Calculated properties

Q: What does DFT (PBEsol) give for Heusler SnNi₂Mn (Fm3̄m)?
A: The ΔE_f is -0.16 eV atom⁻¹.
In the lab, SnNi2Mn (Fm-3m) shows a formation enthalpy of -119 kJ/mol (give or take 0.03, by high-temperature direct reaction calorimetry).

Task: estimate the SevenNet-l3i5 (machine-learned potential) result for ordered Au₂Ge₁.₅Si₁.₅ (P6̄m2).
Answer: ΔE_f 0.17 eV atom⁻¹

Q: What does PET-OMat-S (machine-learned potential) give for TiWSTe₃ (P3m1) (remark: doubtful: it includes the strain energy of another functional's geometry)?
A: The ΔE_f is -0.43 eV atom⁻¹.

Task: estimate the PET-OMAD-S (machine-learned potential) result for ordered In₀.₅Al₀.₅N (Cm).
Answer: ΔE_f -0.69 eV atom⁻¹

Task: estimate the DFT-LDA result for HfSnNbSe6 (P3m1) (remark: doubtful: it includes the strain energy of another functional's geometry).
Answer: ΔE_f -0.79 eV atom⁻¹

Task: estimate the DFT-LDA result for beta-Ge₃N₄ (initial space group P63/m).
Answer: ΔE_f -0.33 eV atom⁻¹
Measurements on Ge3N4 (phase not stated) find a formation enthalpy of -67 kJ/mol (298 K).

Task: estimate the DFT (PBEsol) result for Al₃Cu₂Ru (Fmm2).
Answer: ΔE_f -0.19 eV atom⁻¹

Q: What does DFT-LDA give for InSc₄YN₆ (Cm) (remark: doubtful: it includes the strain energy of another functional's geometry)?
A: The ΔE_f is -1.84 eV atom⁻¹.

Q: What does DFT (PBE) give for Na₄GeCS₆ (Cm)?
A: The ΔE_f is -0.62 eV atom⁻¹.

Q: What does DFT (PBE) give for NiPS3 (C2/m) (remark: doubtful: it includes the strain energy of another functional's geometry)?
A: The ΔE_f is -0.24 eV atom⁻¹.

Q: What does DFT (PBE) give for FeCo2Ni (P-6m2)?
A: The ΔE_f is 0.04 eV atom⁻¹.

Task: estimate the DFT-LDA result for Ti₂LaKO₆ (P4/mmm).
Answer: ΔE_f -3.43 eV atom⁻¹

Task: estimate the r²SCAN+rVV10 result for ZrNb₃O₈ (Pmm2) (remark: doubtful: it includes the strain energy of another functional's geometry).
Answer: ΔE_f -2.89 eV atom⁻¹

Task: estimate the AM05 result for HfSi5N8 (Pm) (remark: doubtful: it includes the strain energy of another functional's geometry).
Answer: ΔE_f -1.22 eV atom⁻¹

Task: estimate the SevenNet-l3i5 (machine-learned potential) result for Ni₃PdGe₂Si₂ (Pm).
Answer: ΔE_f -0.43 eV atom⁻¹

Task: estimate the rev-vdW-DF2 result for Sn₃Zr₂S₅Se₅ (P3m1).
Answer: ΔE_f -0.89 eV atom⁻¹